DFT results

| Crystal | Symmetry | Case | Functional | Remark | Theoretical E<sub>g</sub> [eV] | expt. |
|---|---|---|---|---|---|---|
| MgZn<sub>5</sub>O<sub>6</sub> | P3m1, No. 156 | - | HSE06@PBE | - | 2.70 | - |
| zinc-blende AlP | F-43m | - | PBE+D3(BJ) | - | 1.66 | band gap = 2.5 eV (300 K) |
| SrGeMoO<sub>6</sub> | P312, No. 149 | - | GW (G0W0 from PBE) | - | 3.46 | - |
| TiGeO<sub>4</sub> | Cmmm, No. 65 | - | GW (G0W0 from PBEsol) | - | 2.81 | - |
| HfZrO4 | - | sheet, +2% uniaxial strain in its plane, at right angles to a shortest lattice vector, other dimensions held | HSE06@PBE | - | 6.44 | - |
| Ga3Al2N5 | I-4m2 | +2% uniaxial strain along [100] | HSE06+D3(BJ) | - | 3.48 | Al0.4Ga0.6N (alloy, wurtzite, P63mc): band gap = 4.22 eV (film, 295 K, optical transmission) |
| Pb<sub>2</sub>TiSnO<sub>6</sub> | P4mm, No. 99 | -1% biaxial strain in the (001) plane | LAK | - | 2.20 | - |
| ordered Hf<sub>0.25</sub>Zr<sub>0.75</sub>O<sub>2</sub> | Cmmm, No. 65 | - | HSE06 hybrid DFT | - | 5.02 | - |
| Zn<sub>3</sub>SiO<sub>5</sub> | R3m, No. 160 | - | HSE06@PBE | - | 2.70 | - |
| AuInCl4 | C2/m | - | PBE+D3 | - | 0.88 | - |
| Sc<sub>2</sub>InHf<sub>2</sub>N<sub>5</sub> | R-3m, No. 166 | at 6 GPa | DFT (PBEsol) | doubtful: the gap is so narrow that the bands may be crossed or inverted | 0.06 | - |
| Sn<sub>2</sub>PtSe<sub>6</sub> | P-3m1, No. 164 | at 6 GPa | DFT-LDA | - | 0.00 | - |
| W<sub>3</sub>NbS<sub>4</sub>Te<sub>4</sub> | Pm, No. 6 | +2.4% biaxial strain in the (010) plane | rev-vdW-DF2 | - | 0.00 | - |
| AuCuSn2 | P-31m | +2.4% uniaxial strain along [1-100] | r2SCAN+D3(BJ) | - | 0.00 | - |
| In<sub>2</sub>GeSiO<sub>7</sub> | Cm, No. 8 | +3.6% biaxial strain in the (001) plane | HSE06@PBE | - | 3.58 | - |
| ordered InGa<sub>0.5</sub>Al<sub>0.5</sub>S<sub>3</sub> | P-6m2, No. 187 | at 1 GPa | DFT (PBEsol) | - | 0.42 | - |